First-principles data

Calculations on Ti4Ag (I4/mmm, no. 139) with MACE-MPA-0 (machine-learned potential) yield an elastic stiffness coefficient c44 of 64.75 GPa, an ω_max(Γ) of the simulation cell of 268.4 cm^-1, a Hill-averaged Poisson ratio of 0.372, a longitudinal acoustic velocity (polycrystalline average) of 5.416 km/s, a transverse wave speed cT in a polycrystalline solid of 2.445 km/s and a θD from elastic constants of 317.0 K.
Calculations on BaSi2 (barium disilicide) (P6/mmm, no. 191) with PET-OMAD-S (machine-learned potential) yield an elastic stiffness coefficient c44 of 42.80 GPa, a Hill-averaged Poisson ratio of 0.351, a longitudinal acoustic velocity (polycrystalline average) of 4.043 km/s, a transverse wave speed cT in a polycrystalline solid of 1.938 km/s and a θD from elastic constants of 223.6 K. When BaSi2 (Pnma) is measured, the longitudinal speed of sound is 4.1 km/s (measured sound velocity) and the Debye temperature is 260 K.
Calculations on BaPb2 (P-3m1) with r2SCAN meta-GGA yield an elastic stiffness coefficient c44 of 24.67 GPa, a Hill-averaged Poisson ratio of 0.282, a longitudinal acoustic velocity (polycrystalline average) of 2.638 km/s, a transverse wave speed cT in a polycrystalline solid of 1.454 km/s and a θD from elastic constants of 143.5 K.
With SevenNet-l3i5 (machine-learned potential), we obtain for Fe2CuCo2NiCdGa (P-4m2) (2 + 2 superlattice) an elastic stiffness coefficient c44 of 63.18 GPa, a Hill-averaged Poisson ratio of 0.368, a longitudinal acoustic velocity (polycrystalline average) of 4.789 km/s, a transverse wave speed cT in a polycrystalline solid of 2.186 km/s and a θD from elastic constants of 314.5 K.
With SevenNet-0 (machine-learned potential), we obtain for Ti2ZnCdMg4 (P4/mmm) (1 + 1 superlattice) (remark: not the ground state) an elastic stiffness coefficient c44 of 23.44 GPa and a Hill-averaged Poisson ratio of 0.384.
With PET-MAD-S 1.6 (machine-learned potential), we obtain for HgCu2SbSe4 (I-42m, no. 121) an elastic stiffness coefficient c44 of 2.85 GPa, an ω_max(Γ) of the simulation cell of 188.2 cm^-1, a Hill-averaged Poisson ratio of 0.443, a longitudinal acoustic velocity (polycrystalline average) of 3.205 km/s, a transverse wave speed cT in a polycrystalline solid of 1.026 km/s and a θD from elastic constants of 118.3 K.
With rVV10, we obtain for NbSeSH (R3m, no. 160) ((2+2) SL) an elastic stiffness coefficient c44 of 12.22 GPa and a Hill-averaged Poisson ratio of 0.257.
With PET-OMAD-S (machine-learned potential), we obtain for NiAs-type aluminum arsenide (P63/mmc, no. 194) an elastic stiffness coefficient c44 of 18.78 GPa, a Hill-averaged Poisson ratio of 0.349, a longitudinal acoustic velocity (polycrystalline average) of 5.066 km/s, a transverse wave speed cT in a polycrystalline solid of 2.440 km/s and a θD from elastic constants of 311.5 K. In experiments on AlAs (F-43m), the longitudinal speed of sound is 5.7 km/s (approximate, derived from GaAs/AlAs superlattice line frequencies with elastic model, along growth axis, Raman folded acoustic phonons). In experiments on AlAs (cubic, F-43m), the Debye temperature is 417 K (300 K). In experiments on AlAs (zincblende, F-43m), the Poisson's ratio is 0.3.
Calculations on Mg2Ag3Hg (P-3m1, no. 164) with MACE-MPA-0 (machine-learned potential) yield an elastic stiffness coefficient c44 of 12.80 GPa, an ω_max(Γ) of the simulation cell of 205.9 cm^-1, a Hill-averaged Poisson ratio of 0.408, a longitudinal acoustic velocity (polycrystalline average) of 3.080 km/s, a transverse wave speed cT in a polycrystalline solid of 1.213 km/s and a θD from elastic constants of 153.8 K.
With HSE06 hybrid DFT, we obtain for wurtzite gallium phosphide an elastic stiffness coefficient c44 of 47.09 GPa, a Hill-averaged Poisson ratio of 0.236, a theoretical Vickers hardness (Hv, empirical model) of 8.620 GPa, a longitudinal acoustic velocity (polycrystalline average) of 6.334 km/s, a transverse wave speed cT in a polycrystalline solid of 3.725 km/s and a θD from elastic constants of 450.4 K. Measurements on GaP (F-43m) find a Poisson's ratio of 0.244 (isotropic average of measured elastic constants), a Knoop hardness of 950 kgf/mm² (25 g load, orientation-dependent), a longitudinal speed of sound of 6.33 km/s, a transverse speed of sound of 3.75 km/s and a Debye temperature of 446 K (300 K).
Calculations on Ti2In2N (R-3m, no. 166) with PET-OMat-S (machine-learned potential) yield an elastic stiffness coefficient c44 of 41.06 GPa, a Hill-averaged Poisson ratio of 0.286, a longitudinal acoustic velocity (polycrystalline average) of 4.999 km/s, a transverse wave speed cT in a polycrystalline solid of 2.735 km/s and a θD from elastic constants of 354.2 K.
With PET-OMAD-S (machine-learned potential), we obtain for ZrAuGa (P63/mmc, no. 194) an elastic stiffness coefficient c44 of 55.43 GPa, a Hill-averaged Poisson ratio of 0.309, a longitudinal acoustic velocity (polycrystalline average) of 4.244 km/s, a transverse wave speed cT in a polycrystalline solid of 2.233 km/s and a θD from elastic constants of 285.0 K.
Calculations on Y2ZnMg (P4/mmm) with PET-OMAD-S (machine-learned potential) yield an elastic stiffness coefficient c44 of 44.40 GPa, an ω_max(Γ) of the simulation cell of 219.9 cm^-1, a Hill-averaged Poisson ratio of 0.272, a longitudinal acoustic velocity (polycrystalline average) of 4.277 km/s, a transverse wave speed cT in a polycrystalline solid of 2.394 km/s and a θD from elastic constants of 274.6 K.
With MACE-MPA-0+D3(BJ) (machine-learned potential), we obtain for ordered Ba0.5Sr0.5LaNO (R3m, no. 160) ((1+1) SL) an elastic stiffness coefficient c44 of 48.79 GPa, a Hill-averaged Poisson ratio of 0.266, a longitudinal acoustic velocity (polycrystalline average) of 5.177 km/s, a transverse wave speed cT in a polycrystalline solid of 2.925 km/s and a θD from elastic constants of 365.2 K.
Calculations on ordered GaP0.5As0.25Sb0.25 (I-4, no. 82) with GFN1-xTB (tight binding) yield an elastic stiffness coefficient c44 of 40.08 GPa, an ω_max(Γ) of the simulation cell of 310.8 cm^-1, a Hill-averaged Poisson ratio of 0.288, a theoretical Vickers hardness (Hv, empirical model) of 4.699 GPa, a longitudinal acoustic velocity (polycrystalline average) of 4.770 km/s and a transverse wave speed cT in a polycrystalline solid of 2.601 km/s.
Calculations on FePtNi (P-6m2, no. 187) with MACE-MPA-0 (machine-learned potential) yield an elastic stiffness coefficient c44 of 55.94 GPa, an ω_max(Γ) of the simulation cell of 238.3 cm^-1, a Hill-averaged Poisson ratio of 0.322, a longitudinal acoustic velocity (polycrystalline average) of 4.848 km/s, a transverse wave speed cT in a polycrystalline solid of 2.485 km/s and a θD from elastic constants of 351.5 K.
With DFT (PBEsol), we obtain for ordered K0.5Na0.5CuTe0.5Se0.5 (P-3m1, no. 164) ((2+2) SL) an elastic stiffness coefficient c44 of 14.16 GPa, a Hill-averaged Poisson ratio of 0.263, a longitudinal acoustic velocity (polycrystalline average) of 3.769 km/s, a transverse wave speed cT in a polycrystalline solid of 2.138 km/s and a θD from elastic constants of 246.4 K.
Calculations on anatase-type zirconia (I41/amd, no. 141) with DFT (PBEsol) yield an elastic stiffness coefficient c44 of 16.19 GPa, a Hill-averaged Poisson ratio of 0.406, a longitudinal acoustic velocity (polycrystalline average) of 6.968 km/s, a transverse wave speed cT in a polycrystalline solid of 2.771 km/s and a θD from elastic constants of 385.8 K. Measurements on ZrO2 (phase not stated) find a Poisson's ratio of 0.31 (ceramic, sintered), a longitudinal speed of sound of 7020 m/s (ceramic, sample density 5.70 g/cm3) and a transverse speed of sound of 3.66 km/s (ceramic, sample density 5.70 g/cm3).
Calculations on Ag2B (P63/mmc, no. 194) with PET-OMat-S (machine-learned potential) yield an elastic stiffness coefficient c44 of 47.48 GPa, an ω_max(Γ) of the simulation cell of 426.6 cm^-1, a Hill-averaged Poisson ratio of 0.337, a longitudinal acoustic velocity (polycrystalline average) of 4.101 km/s, a transverse wave speed cT in a polycrystalline solid of 2.034 km/s and a θD from elastic constants of 279.1 K.
Calculations on AlN (aluminum nitride) with r2SCAN meta-GGA yield an elastic stiffness coefficient c44 of 124.4 GPa, a Hill-averaged Poisson ratio of 0.237, a theoretical Vickers hardness (Hv, empirical model) of 20.22 GPa, a longitudinal acoustic velocity (polycrystalline average) of 10.89 km/s, a transverse wave speed cT in a polycrystalline solid of 6.393 km/s and a θD from elastic constants of 967.1 K. Experiment gives it a C44 of 123 GPa (hexagonal, single crystal, extracted by fitting measured SAW data, surface acoustic wave velocities), a Poisson's ratio of 0.23 (wurtzite, ceramic), a Knoop hardness of 1200 kgf/mm², or 11.77 GPa (ceramic, 100 g load), a longitudinal speed of sound of 10.45 km/s (ceramic, sintered, 4-6 um grains, 1-2% voids), a transverse speed of sound of 6.27 km/s (ceramic, hot pressed, 1% porosity) and a Debye temperature of 1150 K (wurtzite).
Calculations on GaN (gallium nitride) with PET-MAD-S 1.6 (machine-learned potential) yield an elastic stiffness coefficient c44 of 93.65 GPa, a Hill-averaged Poisson ratio of 0.257, a theoretical Vickers hardness (Hv, empirical model) of 16.52 GPa, a longitudinal acoustic velocity (polycrystalline average) of 7.398 km/s, a transverse wave speed cT in a polycrystalline solid of 4.231 km/s and a θD from elastic constants of 622.4 K. As measured, it has a C44 of 105 GPa (298 K), a Poisson's ratio of 0.23 (wurtzite), a Vickers hardness of 12 GPa (wurtzite, single crystal, 2 N load, average, as-grown, Vickers indentation), a longitudinal speed of sound of 7.799 km/s (single crystal, average of measured single-crystal elastic constants), a transverse speed of sound of 4.444 km/s (single crystal, average of measured single-crystal elastic constants) and a Debye temperature of 653 K (single crystal, from elastic constants, average of measured single-crystal elastic constants).
Calculations on Ca2Ni3CuSi2 (P3m1) with SevenNet-0 (machine-learned potential) yield an elastic stiffness coefficient c44 of 15.85 GPa, a Hill-averaged Poisson ratio of 0.302, a longitudinal acoustic velocity (polycrystalline average) of 4.764 km/s, a transverse wave speed cT in a polycrystalline solid of 2.535 km/s and a θD from elastic constants of 325.9 K.
Calculations on Mg2HgAs2 (P3m1, no. 156) with DFT (PBEsol) yield an elastic stiffness coefficient c44 of 19.12 GPa, an ω_max(Γ) of the simulation cell of 249.6 cm^-1, a Hill-averaged Poisson ratio of 0.348, a longitudinal acoustic velocity (polycrystalline average) of 3.708 km/s, a transverse wave speed cT in a polycrystalline solid of 1.790 km/s and a θD from elastic constants of 215.5 K.
With r²SCAN+rVV10, we obtain for ZrSe2 (R3m) an elastic stiffness coefficient c44 of 7.12 GPa and a Hill-averaged Poisson ratio of 0.275.
Calculations on CsBaSb (P4/nmm, no. 129) with PET-OMAD-S (machine-learned potential) yield an elastic stiffness coefficient c44 of 1.74 GPa, an ω_max(Γ) of the simulation cell of 110.2 cm^-1, a Hill-averaged Poisson ratio of 0.365, a longitudinal acoustic velocity (polycrystalline average) of 2.022 km/s, a transverse wave speed cT in a polycrystalline solid of 0.931 km/s and a θD from elastic constants of 84.39 K.
Calculations on Mg2PtCu3 (R-3m, no. 166) with EAM (force field) (remark: doubtful: it relaxed to a cell whose proportions differ from the given one's by over 8%) yield an elastic stiffness coefficient c44 of 35.14 GPa, an ω_max(Γ) of the simulation cell of 291.6 cm^-1, a Hill-averaged Poisson ratio of 0.344, a longitudinal acoustic velocity (polycrystalline average) of 4.397 km/s, a transverse wave speed cT in a polycrystalline solid of 2.146 km/s and a θD from elastic constants of 288.0 K.
Calculations on Ca4Cu3Ag3Ga2 (R-3m, no. 166) ((1+1) SL) with PET-OMat-S (machine-learned potential) yield an elastic stiffness coefficient c44 of 19.88 GPa, a Hill-averaged Poisson ratio of 0.301, a longitudinal acoustic velocity (polycrystalline average) of 4.054 km/s, a transverse wave speed cT in a polycrystalline solid of 2.161 km/s and a θD from elastic constants of 263.6 K.
Calculations on Co4Ag2AlSn (P4/mmm, no. 123) ((1+1) SL) with DFT-LDA (remark: doubtful) yield an elastic stiffness coefficient c44 of 133.4 GPa, a MAE per atom (> 0 for easy axis) of 0.004 meV per atom, an E_MCA/V (easy axis positive) of 0.049 MJ/m³, an orbital contribution to the magnetic moment of the most magnetic element of 0.043 μB, a Hill-averaged Poisson ratio of 0.383 and a longitudinal acoustic velocity (polycrystalline average) of 5.022 km/s.
Calculations on HfZrCu2Sn4 (P4mm) with PET-OMat-S (machine-learned potential) yield an elastic stiffness coefficient c44 of 37.14 GPa, a Hill-averaged Poisson ratio of 0.313, a longitudinal acoustic velocity (polycrystalline average) of 4.027 km/s, a transverse wave speed cT in a polycrystalline solid of 2.101 km/s and a θD from elastic constants of 257.0 K.
Calculations on Mg2TaPd3 (P4/mmm, no. 123) with PET-MAD-S 1.6 (machine-learned potential) yield an elastic stiffness coefficient c44 of 71.38 GPa, an ω_max(Γ) of the simulation cell of 284.1 cm^-1, a Hill-averaged Poisson ratio of 0.321, a longitudinal acoustic velocity (polycrystalline average) of 4.207 km/s, a transverse wave speed cT in a polycrystalline solid of 2.159 km/s and a θD from elastic constants of 286.7 K.
With WC, we obtain for ordered Hg0.75Zn0.25Se0.5Te0.5 (P3m1, no. 156) an elastic stiffness coefficient c44 of 12.41 GPa, an ω_max(Γ) of the simulation cell of 210.8 cm^-1, a Hill-averaged Poisson ratio of 0.361, a longitudinal acoustic velocity (polycrystalline average) of 3.008 km/s, a transverse wave speed cT in a polycrystalline solid of 1.402 km/s and a θD from elastic constants of 151.2 K.
With r2SCAN meta-GGA, we obtain for ordered RuCoCuAl0.5Ga0.5 (P4mm, no. 99) ((1+1) SL) (remark: doubtful) an elastic stiffness coefficient c44 of 140.4 GPa and a Hill-averaged Poisson ratio of 0.319.